First-principles data

Sc2RuNi (P4/mmm) | BEEF-vdW | volume: 16.3 Å³ per atom
β-cristobalite SiO2 (I-42d), +0.8% biaxial strain in the (001) plane | LDA | volume: 14.9 Å³ per atom; vs observed: unstrained SiO2 (P3121): volume = 12.58 Å³/atom (diffraction)
VTaSi$_{2}$SbP (No. 99) | HSE06 | volume: 15.5 Å³ per atom
Al$_{3}$NiTa$_{2}$ (No. 194) | r2SCAN | volume: 14.6 Å³ per atom